Computed values

GeBiSbS₄ (space group R3m, No. 160), neutral Ge on the Bi site (GeBi), 28-site supercell, all Δμ = 0 relative to the elemental phases / PET-OMAD-S (machine-learned potential) (remark: doubtful: it includes the strain energy of another functional's geometry) / formation energy: 0.30 eV
Mo₂SeS₃, In substitutional on Mo (InMo) (next to 4 S and 2 Se) in a sheet, with 25% indium / DFT-PBEsol / net spin moment of the cell: 0.999 μB / largest spin moment on one atom: 0.121 μB
(111) vacancy-ordered double perovskite Cs₂SnCl₆ surface, 6.0 Å thin film / DFT (r2SCAN) / ionization potential: 7.12 eV
(112̄0) Li₃InGa surface (space group R3m, No. 160), 9.2 Å thin film / RPBE / calculated band gap: 0.00 eV
NiPt, slab model of the (110) surface, thickness ≈ 12 Å, indexed as {100} in the underlying cubic cell / DFT-PBEsol / net magnetic moment: 0.57 μB per atom
argutite (GeO₂), (100) surface, 4.4 Å thin film / DFT-PBE / calculated smallest direct gap: 2.671 eV [experiment: bulk GeO2 (rutile, P42/mnm): band gap 4.68 eV]
S phase (MgCuAl₂), (001) surface, 10.6 Å thin film / DFT-PBEsol / mean distance to the nearest neighbour: 2.522 Å / distance between the film's outermost nuclei: 9.737 Å / shortest distance between two atoms: 2.463 Å
WSSe (space group P3̄m1, No. 164), atomically thin sheet, 5 layers thick / vdW-DF-cx / calculated band gap: 0.28 eV [experiment: WSSe (P3m1): optical gap 1.9 eV (film, 1 layer, 0 K, photoluminescence)]
TaMoS₄ (space group P6̄m2, No. 187), I substitutional on S (IS) (next to 3 Ta), 1 of 16 replaced / DFT (LDA) (remark: doubtful: it includes the strain energy of another functional's geometry) / substitution energy: 0.44 eV
MgGeP2 (space group I-42d), Al substituting for Ge, 1 in 8 / DFT (r2SCAN) / lattice constant a: 5.767 Å / lattice constant c: 10.60 Å / mean distance from the doped site to its 4 nearest neighbours: 2.353 Å / change in volume per atom: 0.194 %
NbOI₂ (space group P1, No. 1), neutral O vacancy (VO), 32-site supercell, all Δμ = 0 relative to the elemental phases / DFT (LDA) (remark: doubtful: it includes the strain energy of another functional's geometry) / formation energy: 5.62 eV
Pt2GeSi (space group P4mm), neutral Si-on-Ge antisite, 32-atom cell, from the pure elements / RPBE (remark: doubtful: it includes the strain energy of another functional's geometry) / formation energy: -0.74 eV